DFT results

1. MoO3 (Cmcm): SCAN calculated energy band gap 0.31 eV; vs experiment: MoO3 (Pnma): band gap 2.8 eV (powder, diffuse reflectance)
2. Mg2MnO4 (Pbam, #55): PBE+U ΔHf -2.56 eV/atom
3. Zr2AgCuSi4 (P-4m2, #115): PBEsol a-axis lattice constant 3.717 Å, unit-cell parameter c 9.168 Å, mass density 6.112 g/cc, average distance from each atom to its closest neighbor 2.610 Å, d_min(Si–first shell) 2.538 Å, maximum first-shell bond length around silicon 2.802 Å
4. BN, two-dimensional crystal, under an in-plane biaxial strain of -0.75%: WC calculated energy band gap 4.72 eV
5. AlBNP (P3m1), -2% biaxial strain in the (0001) plane: PBEsol (remark: doubtful) static relative permittivity 10.2
6. Na3BS3 (C2/c, #15): PBEsol V/N 20.3 A^3/atom; vs experiment: volume 20.90 Å³/atom (diffraction)
7. Ga4AlN5 (R-3m): SevenNet-l3i5 (machine-learned potential) V/N 9.5 A^3/atom
8. diamond-cubic Si (Fd-3m, #227), at 8 gigapascals: HSE06@PBE calculated energy band gap 1.03 eV; vs experiment: Si (adamantine, Fd-3m) at ambient pressure: band gap 1.12 eV (300 K)
9. WVSe2Te2 (P-6m2, #187): rev-vdW-DF2 maximum site-projected spin moment 0.792 Bohr magnetons
10. ScGaO3 (Cm, #8): r2SCAN d_min(Ga–first shell) 1.854 Å, maximum first-shell bond length around gallium 2.145 Å
11. VWSe4 (P-6m2, #187): PBE+D3(BJ) DOS within ~0.2 eV of EF 0.275 states/eV per atom, spin polarisation near the Fermi level -34.35 %, maximum site-projected spin moment 0.842 Bohr magnetons
12. TlBiS2 (R-3m, #166), -1.2% axial strain in the [11-20] direction: PET-OMat-S (machine-learned potential) lowest optical phonon frequency at Γ (imaginary shown as negative) 36.54 cm^-1